Simulation summary

Ti₄VIn₃ intermetallic (I4/mmm) by DFT (LDA) → density of states within about 0.2 eV of the Fermi energy 0.638 states/eV per atom
Fe₂Co intermetallic (P-3m1), under biaxial strain of +2.4% in the (0001) plane, other dimensions fixed by PBEsol+SOC → density of states within about 0.2 eV of the Fermi energy 0.666 states/eV per atom, largest atomic spin magnetic moment 2.561 μB, largest single-atom μ_orb (magnitude) 0.087 μB
tin molybdenum selenide (SnMoSe₄) (Cm), at 8 GPa by r2SCAN+rVV10 → density of states within about 0.2 eV of the Fermi energy 0.330 states/eV per atom
BaAgCuBi₂ intermetallic (P4/nmm) by DFT-r2SCAN → density of states within about 0.2 eV of the Fermi energy 0.379 states/eV per atom
Sr2CaGa2As4 (C2/m) by revTPSS → density of states within about 0.2 eV of the Fermi energy 0.070 states/eV per atom
L10 NiPt, shear strain of +3% between the [001] and [100] directions by r2SCAN+rVV10 → density of states within about 0.2 eV of the Fermi energy 0.990 states/eV per atom, average vF 4.135 10⁵ m/s, degree of spin polarisation around EF -61.46 %, largest atomic spin magnetic moment 0.938 μB, strain-induced change in total energy 5.260 meV per atom, stress in shear 4.340 GPa; vs experimental value: unstrained Ni0.5Pt0.5 (alloy, Fm-3m): ordered moment = 0.28 μB (for Ni, magnetic diffuse neutron scattering)
Mn₂Sn intermetallic (P-62m), without spin polarization by DFT-r2SCAN → density of states within about 0.2 eV of the Fermi energy 1.499 states/eV per atom
chromium indium carbide (Cr₂InC) (P6₃/mmc) by DFT-r2SCAN (remark: doubtful: the run may have ended in a false, metastable or unconverged electronic or spin state) → density of states within about 0.2 eV of the Fermi energy 0.353 states/eV per atom, degree of spin polarisation around EF 15.70 %, largest atomic spin magnetic moment 1.655 μB
Ag₇Cu intermetallic (R-3m), -2% equibiaxial strain in (0001) by DFT-r2SCAN → density of states within about 0.2 eV of the Fermi energy 0.253 states/eV per atom, mean in-plane stress σ∥ (positive = tensile) -4.068 GPa
nickel tin antimonide (Ni₂SnSb) (P-6m2) by DFT (LDA) → density of states within about 0.2 eV of the Fermi energy 0.508 states/eV per atom, average vF 6.386 10⁵ m/s
Ag2 Hg1 Se3 Si1 Te1 (Cm), -0.75% equibiaxial strain in (010) by DFT (LDA) → density of states within about 0.2 eV of the Fermi energy 0.054 states/eV per atom
cobalt nickel tungsten phosphide (CoNiW₂P₄) (P-3m1) by r2SCAN+rVV10 → density of states within about 0.2 eV of the Fermi energy 0.309 states/eV per atom
BaLa2Ir (R-3m), +1% biaxial strain in the (0001) plane by r2SCAN+SOC → density of states within about 0.2 eV of the Fermi energy 0.886 states/eV per atom, strain-induced change in total energy 1.515 meV per atom, mean in-plane stress σ∥ (positive = tensile) 0.590 GPa
L21 MnCu₂Sb by DFT (LDA) → density of states within about 0.2 eV of the Fermi energy 0.505 states/eV per atom, average vF 4.207 10⁵ m/s, degree of spin polarisation around EF -47.11 %, largest atomic spin magnetic moment 3.477 μB
Pb2Cr3As2O2 (I-4m2), -2% biaxial strain in the (001) plane by TM → density of states within about 0.2 eV of the Fermi energy 0.582 states/eV per atom, degree of spin polarisation around EF 47.52 %, largest atomic spin magnetic moment 3.130 μB
IrO3 (R-3c), +2% biaxial strain in the (11-20) plane by DFT-PBEsol → density of states within about 0.2 eV of the Fermi energy 0.513 states/eV per atom, strain-induced change in total energy 7.277 meV per atom, mean in-plane stress σ∥ (positive = tensile) 5.595 GPa
Rh₂Co₃ intermetallic (I4/mmm) by WC → density of states within about 0.2 eV of the Fermi energy 1.302 states/eV per atom, degree of spin polarisation around EF -23.98 %, largest atomic spin magnetic moment 1.784 μB
manganese telluride (MnTe) (P6₃/mmc), +1% equibiaxial strain in (0001) by DFT (LDA) → density of states within about 0.2 eV of the Fermi energy 0.573 states/eV per atom, average vF 2.719 10⁵ m/s, largest atomic spin magnetic moment 3.530 μB, strain-induced change in total energy 1.182 meV per atom, mean in-plane stress σ∥ (positive = tensile) 0.868 GPa; vs experimental value: unstrained MnTe (NiAs type, P63/mmc): ordered moment = 5 μB (for Mn)
Sc2Ti2BiSb (I4mm) by DFT-r2SCAN → density of states within about 0.2 eV of the Fermi energy 1.095 states/eV per atom, Hill-averaged shear modulus GH 48.06 GPa, E_VRH 122.6 GPa, c11 129.4 GPa, c12 70.19 GPa, c13 63.19 GPa
Ni4Ru3Al (Pmmm) by DFT-r2SCAN → density of states within about 0.2 eV of the Fermi energy 1.117 states/eV per atom
palladium tantalum fluoride (PdTaF₆) (Fm-3m), at 4 GPa by SCAN (remark: doubtful: the average over energy may be far from the value at the Fermi level itself, and can even change the other way) → density of states within about 0.2 eV of the Fermi energy 0.955 states/eV per atom
Sc₄ZrZn₅ intermetallic (P4/mmm) by BEEF-vdW → density of states within about 0.2 eV of the Fermi energy 0.974 states/eV per atom
Hf4BP3 (Pm-3m), at 1.5 GPa by SCAN → density of states within about 0.2 eV of the Fermi energy 0.330 states/eV per atom
Ti8Ni (I4/mmm) by DFT-r2SCAN → density of states within about 0.2 eV of the Fermi energy 1.656 states/eV per atom
PtFe intermetallic (R-3m) by OFR2 → density of states within about 0.2 eV of the Fermi energy 0.764 states/eV per atom, average vF 4.522 10⁵ m/s, degree of spin polarisation around EF -53.17 %, largest atomic spin magnetic moment 2.939 μB; vs experimental value: PtFe (P4/mmm): ordered moment = 2.8 μB (for Fe)
CoNi2In3 (P-3m1) by DFT (LDA) → density of states within about 0.2 eV of the Fermi energy 0.776 states/eV per atom, largest atomic spin magnetic moment 0.001 μB
Ta₄Pt₅ intermetallic (I4/mmm) by WC → density of states within about 0.2 eV of the Fermi energy 0.953 states/eV per atom
Mo₂Al₃ intermetallic (I4/mmm), +2.4% equibiaxial strain in (001) by DFT-PBEsol → density of states within about 0.2 eV of the Fermi energy 0.515 states/eV per atom, strain-induced change in total energy 12.08 meV per atom, mean in-plane stress σ∥ (positive = tensile) 5.149 GPa
D022 VAl₃, -1% equibiaxial strain in (110) by DFT (LDA) → density of states within about 0.2 eV of the Fermi energy 0.245 states/eV per atom, average vF 2.023 10⁵ m/s, strain-induced change in total energy 3.211 meV per atom, mean in-plane stress σ∥ (positive = tensile) -3.649 GPa
indium bismuth antimonide (In₂BiSb) (P2₁/m) by HSE12s (remark: doubtful) → density of states within about 0.2 eV of the Fermi energy 0.175 states/eV per atom
gold copper silicide (Au₃Cu₄Si) (P4/mmm), at 9 GPa by TM → density of states within about 0.2 eV of the Fermi energy 0.297 states/eV per atom
AuCu₂Mg intermetallic (I-4m2) by DFT-HSE06 → density of states within about 0.2 eV of the Fermi energy 0.242 states/eV per atom, average vF 13.65 10⁵ m/s